Computed values

When zinc-blende BeTe (P = 6 GPa) is calculated with PBE0@PBE, the theoretical Eg^dir is 5.022 eV. Experimentally, BeTe (F-43m) at ambient pressure has a smallest direct gap of 4.1 eV (298 K). We ran GW (G0W0@PBE) on antifluorite Na2Se [Fm-3m, cubic] (P = 0.5 GPa) and found that its theoretical Eg^dir is 3.717 eV. We ran GW (G0W0@PBE) on zinc-blende BAs (-1.6% (111) biaxial strain) and found that its theoretical Eg^dir is 3.840 eV. In experiments on unstrained BAs (zinc blende, F-43m), the smallest direct gap is 4.12 eV (300 K, spectroscopic ellipsometry). When BeF2 [Fm-3m, cubic] is calculated with GW (G0W0@PBEsol), the theoretical Eg^dir is 11.01 eV. When MgS [F-43m, cubic] is calculated with HSE06@PBE, the theoretical Eg^dir is 4.502 eV. When rock-salt SrSe [Fm-3m, cubic] is calculated with GW (G0W0@LDA), the theoretical Eg^dir is 3.957 eV. Measurements on SrSe (Fm-3m) find a smallest direct gap of 4.47 eV (NaCl structure, 2 K, at X). When Li2CN2 [I4/mmm] (+1% uniaxial strain along [001]) is calculated with DFT-PBE, the theoretical Eg^dir is 3.749 eV. We ran DFT-PBEsol on cubic diamond (C) (+0.8% (001) biaxial strain) and found that its theoretical Eg^dir is 5.344 eV. In the lab, unstrained C (diamond, Fd-3m) shows a smallest direct gap of 7.3 eV (298 K). We ran DFT-PBEsol on BeZnS2 [R3m, rhombohedral] (+0.5% uniaxial strain parallel to [0001]) and found that its theoretical Eg^dir is 3.160 eV. When cassiterite (SnO2) (-1% (001) biaxial strain) is calculated with HSE03, the theoretical Eg^dir is 2.596 eV. As measured, unstrained SnO2 (P42/mnm) has a band gap of 3.6 eV (300 K, optical). When rock-salt NaF [Fm-3m, cubic] (+1% (001) biaxial strain) is calculated with HSE06@PBE, the theoretical Eg^dir is 8.341 eV. In experiments on unstrained NaF (Fm-3m), the optical gap is 10.71 eV. We ran AM05 on B3N2P [I-4m2, tetragonal] and found that its theoretical Eg^dir is 1.444 eV. When ordered Sn0.25Si0.75 [Fmm2, orthorhombic] (+0.5% (001) biaxial strain) is calculated with r²SCAN0, the theoretical Eg^dir is 1.561 eV. We ran DFT-PBEsol on YAlN2 [P3m1, trigonal] (-1.5% (0001) biaxial strain) and found that its theoretical Eg^dir is 2.660 eV. When rock-salt InN is calculated with DFT-PBEsol (remark: doubtful: the gap is so narrow that the bands may be crossed or inverted), the theoretical Eg^dir is 0.949 eV. In experiments on InN (P63mc), the band gap is 0.7 eV (approximate). When B1 BaTe is calculated with DFT-PBEsol, the theoretical Eg^dir is 1.812 eV.